* CrMoAs2 [Pmc21], at 8 GPa: DFT-r2SCAN cell volume per atom 14.5 Å3/atom
* Ni2Si3TiZr2 [No. 36]: DFT-HSE06 cell volume per atom 14.8 Å3/atom
* AgO6PdPt2 [No. 65], +2.4% biaxial strain in the (001) plane: DFT-PBEsol cell volume per atom 11.8 Å3/atom
* Zr2OsCo [R-3m], -3% biaxial strain in the (110) plane: SevenNet-0 (machine-learned potential) (remark: not the ground state) cell volume per atom 17.0 Å3/atom
* germanium tetrabromide (GeBr4) [No. 15]: rev-vdW-DF2 cell volume per atom 34.0 Å3/atom; vs observed: GeBr4 (P21/c): volume 34.68 Å³/atom (93 K, diffraction)
* Hf2V3Os [R-3m]: WC cell volume per atom 15.9 Å3/atom
* WMn2Ni [P4/mmm]: MACE-MPA-0 (machine-learned potential) cell volume per atom 12.3 Å3/atom
* bismuth monosulfide (BiS) [No. 164]: rev-vdW-DF2 cell volume per atom 27.4 Å3/atom
* C4H7I2NS2 [Cc]: DFT-PBEsol cell volume per atom 15.4 Å3/atom; vs observed: volume 15.58 Å³/atom (293 K, diffraction)
* Sr2PtCu [P63/mmc], +1.5% biaxial strain in the (0001) plane: DFT-PBEsol cell volume per atom 31.7 Å3/atom
* BNi2Rh4Ti2 [No. 139], +1% uniaxial strain along [110]: DFT-HSE06 cell volume per atom 12.5 Å3/atom
* Al2B6Zn [No. 194]: TM cell volume per atom 8.5 Å3/atom
* titanium nitride bromide (TiNBr) [No. 166], +1.5% biaxial strain in the (0001) plane: r2SCAN+D3(BJ) cell volume per atom 16.4 Å3/atom; vs observed: unstrained TiNBr (Pmmn): volume 18.26 Å³/atom (diffraction)
* AgI3 [No. 166], at 4.5 GPa: GFN1-xTB (tight binding) cell volume per atom 33.3 Å3/atom
* Ag2CdS2Se2Si [No. 5]: DFT-PBEsol cell volume per atom 23.1 Å3/atom
* CaCoCuSi2 [No. 119]: DFT-PBEsol cell volume per atom 15.1 Å3/atom
* Cd2OSe [No. 122], at 4 GPa: DFT-r2SCAN cell volume per atom 20.7 Å3/atom
* Al7As6N [No. 160]: DFT-PBEsol cell volume per atom 21.0 Å3/atom
* RbMnSb [P4/nmm]: DFT-PBEsol cell volume per atom 29.7 Å3/atom; vs observed: volume 31.60 Å³/atom (diffraction)
* Ge2Hf3 [No. 127]: DFT-PBEsol cell volume per atom 18.3 Å3/atom
* germanium monosulfide (GeS) [No. 216]: r2SCAN+rVV10 cell volume per atom 27.2 Å3/atom; vs observed: GeS (Pnma): volume 20.48 Å³/atom (diffraction)
* Ag4Pt7 [No. 12]: DFT-PBEsol cell volume per atom 15.5 Å3/atom
* Br4HgPbTl2 [No. 12], -0.5% biaxial strain in the (100) plane: DFT-r2SCAN cell volume per atom 34.5 Å3/atom
* F2OPu2S [No. 115], P-4m2 order with 67% unlike pairs: SevenNet-l3i5 (machine-learned potential) cell volume per atom 17.3 Å3/atom